With PBEsol, we obtain for Zr₂Ir₃Al₂ (#166) (remark: without LO-TO splitting) a highest Γ-point phonon frequency of 351 cm⁻¹.
Calculations on AgCdPO₄ (#82) with r2SCAN yield a formation energy of -1.69 eV atom⁻¹.
With PBEsol, we obtain for RbNaMg₂P₂ (#99) a formation energy of -0.60 eV atom⁻¹.
With SevenNet-0 (machine-learned potential), we obtain for zirconium monoarsenide (#194) (starting prototype: NiAs) a formation energy of -1.14 eV atom⁻¹.
With r2SCAN, we obtain for Ti₆C₃N₂ (#12) an electron-phonon coupling constant λ of 0.303 and an electron MFP at 300 K of 7.974 nm.
With SCAN+rVV10, we obtain for LaAg2Al2 (I4/mmm) (-1.5% biaxial strain in the (110) plane) a volume of 20.7 Å^3/atom.
Calculations on Ag₄Al₃ (#71) ((001) plane strained biaxially by +1%) with PET-MAD-S 1.6 (machine-learned potential) yield a lowest Γ-point phonon frequency excluding acoustic modes (imaginary reported as negative) of 42.39 cm⁻¹.
With SevenNet-l3i5 (machine-learned potential), we obtain for Zn₃SeC₃ (#187) a lowest Γ-point phonon frequency excluding acoustic modes (imaginary reported as negative) of -182.8 cm⁻¹.
With SevenNet-l3i5+D3(BJ) (machine-learned potential), we obtain for Ba₂PbF₆ (#71) a lowest Γ-point phonon frequency excluding acoustic modes (imaginary reported as negative) of 16.31 cm⁻¹.
With HSE06, we obtain for Cd₂CuInSe₄ (#8) a volume of 26.9 Å^3/atom.
With r2SCAN, we obtain for SnPbMg₂SeTe₃ (#6) a volume of 33.5 Å^3/atom.
Calculations on anhydrite (calcium sulfate) (#63) (uniaxial strain ε = +1.6% along [100]) with r2SCAN yield a volume of 12.8 Å^3/atom. Measurements on unstrained CaSO4 (Cmcm) find a volume of 12.72 Å³/atom (diffraction).
Calculations on ScTiN (#156) with PET-OMAD-S (machine-learned potential) yield a lowest Γ-point phonon frequency excluding acoustic modes (imaginary reported as negative) of 238.8 cm⁻¹.
Calculations on thallium cobalt trichloride (#194) with PBEsol yield a lowest Γ-point phonon frequency excluding acoustic modes (imaginary reported as negative) of -138.0 cm⁻¹.
Calculations on InGa4Sb3Te3 (Pmm2) with PET-OMat-S (machine-learned potential) yield a compression modulus of 27 GPa.
With LDA, we obtain for K₂SnBr₄ (#12) a formation energy of -1.58 eV atom⁻¹.
With r2SCAN, we obtain for RhPdCuAl (F-43m) an electronic density of states near the Fermi level (within about 0.2 eV) of 0.259 states/eV per atom and a mean Fermi velocity ⟨vF⟩ of 6.729 10⁵ m/s.
With r2SCAN+D3(BJ), we obtain for InGaS2 (R3m) (-2% biaxial strain in the (0001) plane) a volume of 23.2 Å^3/atom.
Calculations on AgZnGaSe₃ (#8) with MACE-MPA-0 (machine-learned potential) yield a lowest Γ-point phonon frequency excluding acoustic modes (imaginary reported as negative) of 38.82 cm⁻¹.
Calculations on NbIrSn (F-43m) (-1.6% biaxial strain in the (001) plane) with r2SCAN yield a strain energy of 9.516 meV atom⁻¹ and an average in-plane stress (tensile positive) of -4.724 GPa.
With LDA, we obtain for Li2SnSSe2 (Imm2) an electron effective mass m* of 0.27 m_0.
With PBEsol, we obtain for ZnRh2In (Fm-3m) a lowest Γ-point phonon frequency excluding acoustic modes (imaginary reported as negative) of 170.2 cm⁻¹.
Calculations on Ac4N2O2BrCl (Cm) with SG4 (remark: doubtful) yield a hole effective mass (harmonic mean over directions) of 3.119 m_0.
Calculations on magnesium orthosilicate (#36) ((001) plane strained biaxially by +2.4%) with r2SCAN+D3(BJ) yield a mean clamped-ion dielectric constant of 3.115 and a polarization-averaged long-wavelength refractive index of 1.765. In the lab, unstrained Mg2SiO4 (forsterite, Pnma) shows a refractive index of 1.66 (at 589 nm).